First-principles data

When ordered Cd0.2Zn0.8Te (space group P3m1, No. 156) (under biaxial strain of +1% in the (0001) plane) is calculated with r²SCAN, the average volume per atom is 30 Å3/atom. When CaZnSn (P63mc) is measured, the volume is 23.86 Å³/atom (diffraction). We ran N12 on CaZnSn (space group C2/m) and found that its average volume per atom is 23 Å3/atom. We ran HSE06 on BaAuSn2Ge (space group I4mm, No. 107) and found that its average volume per atom is 26 Å3/atom. We ran MACE-MPA-0 (machine-learned potential) on Y2MnV3Al4C2 (space group Fmmm, No. 69) (remark: not the ground state) and found that its average volume per atom is 15 Å3/atom. We ran HSE06 on MgIr2Ga (space group P4/mmm, No. 123) (under biaxial strain of -0.75% in the (100) plane) and found that its average volume per atom is 14 Å3/atom. When Mo3Rh2Co (space group P-6m2, No. 187) (under an applied pressure of 8 GPa) is calculated with r²SCAN, the average volume per atom is 14 Å3/atom. Experimentally, NaS (R-3m) has a volume of 26.23 Å³/atom (diffraction). We ran OFR2 on beta-NaS (space group P63/mmc, No. 194) and found that its average volume per atom is 21 Å3/atom. We ran r²SCAN on ordered GaSe0.75S1.25 (space group P1, No. 1) (under biaxial strain of -1.2% in the (001) plane) and found that its average volume per atom is 24 Å3/atom.